Task: estimate the MACE-MPA-0 (machine-learned potential) result for Cu₈O₃S (P4̄2m).
Answer: cell volume per atom 14.6 Å³ per atom

Task: estimate the DFT-r2SCAN result for indium(I) iodide (InI) (Cmcm) (under uniaxial strain of -1.6% in the [010] direction).
Answer: cell volume per atom 37.5 Å³ per atom
When unstrained InI (Cmcm) is measured, the volume is 37.35 Å³/atom (diffraction).

Task: estimate the DFT-r2SCAN result for Al₅Zn₂ (C2/m).
Answer: cell volume per atom 15.6 Å³ per atom

Task: estimate the PW91 result for hexagonal tungsten disilicide (P6₂22).
Answer: cell volume per atom 13.7 Å³ per atom
In experiments on WSi2 (I4/mmm), the volume is 13.48 Å³/atom (diffraction).

Task: estimate the DFT-PBE result for In₂Sc₃YN₆ (Cm) (under uniaxial strain of -1.5% in the [100] direction).
Answer: cell volume per atom 12.5 Å³ per atom

Q: What does SevenNet-0 (machine-learned potential) give for cubic zirconium dioxide (at p = 6 GPa)?
A: The cell volume per atom is 11.1 Å³ per atom.
As measured, ZrO2 (Fm-3m) at ambient pressure has a volume of 11.34 Å³/atom (diffraction).

Q: What does MACE-MPA-0 (machine-learned potential) give for MnCoSn2O6 (R3) (-3.6% biaxial strain in the (0001) plane)?
A: The cell volume per atom is 11.8 Å³ per atom.

Task: estimate the GFN1-xTB (tight binding) result for ordered Sn₀.₂₅Si₀.₇₅ (P4̄m2) (+3% isotropic strain within the (001) plane).
Answer: cell volume per atom 24.7 Å³ per atom

Task: estimate the DFT-PBEsol result for Ta₃Hf₂C₅ (R3̄m).
Answer: cell volume per atom 11.4 Å³ per atom

Task: estimate the PET-OMat-S+D3(BJ) (machine-learned potential) result for cubic cadmium fluoride (+1.6% isotropic strain within the (111) plane).
Answer: cell volume per atom 13.7 Å³ per atom
Experimentally, unstrained CdF2 (Fm-3m) has a volume of 13.03 Å³/atom (diffraction).

Task: estimate the MACE-MPA-0 (machine-learned potential) result for NiPd₂CoGe₄ (Pm) (at p = 3 GPa).
Answer: cell volume per atom 14.6 Å³ per atom

Q: What does GFN1-xTB (tight binding) give for Ti₃NbC₄ (R3̄m)?
A: The cell volume per atom is 9.4 Å³ per atom.

Task: estimate the GFN1-xTB (tight binding) result for AlB₃N₄ (Imm2) (remark: doubtful: it relaxed to a cell whose proportions differ from the given one's by over 8%).
Answer: cell volume per atom 11.6 Å³ per atom

Task: estimate the CHGNet 0.3.0+D3(BJ) (machine-learned potential) result for yttrium oxytelluride (Y₂O₂Te) (I4/mmm) (+2% isotropic strain within the (001) plane).
Answer: cell volume per atom 19.0 Å³ per atom

Q: What does DFT-PBEsol give for Sn3Zn2O5 (I4/mmm)?
A: The cell volume per atom is 15.3 Å³ per atom.

Task: estimate the PET-OMat-S (machine-learned potential) result for Sn₂Li₂C₃ (R3m) (at p = 2 GPa).
Answer: cell volume per atom 14.0 Å³ per atom